Benchmark for C6H11NO2 (P21/c)

### Volume
| source | value | notes |
|---|---|---|
| r2SCAN+rVV10 | 7.61 Å³/atom | calculated |
| lab | 8.11 Å³/atom | 293 K, diffraction |
| lab | 8.05 Å³/atom | 150 K, diffraction |
| lab | 8.22 Å³/atom | 173 K, diffraction |
| lab | 8.26 Å³/atom | 293 K, diffraction |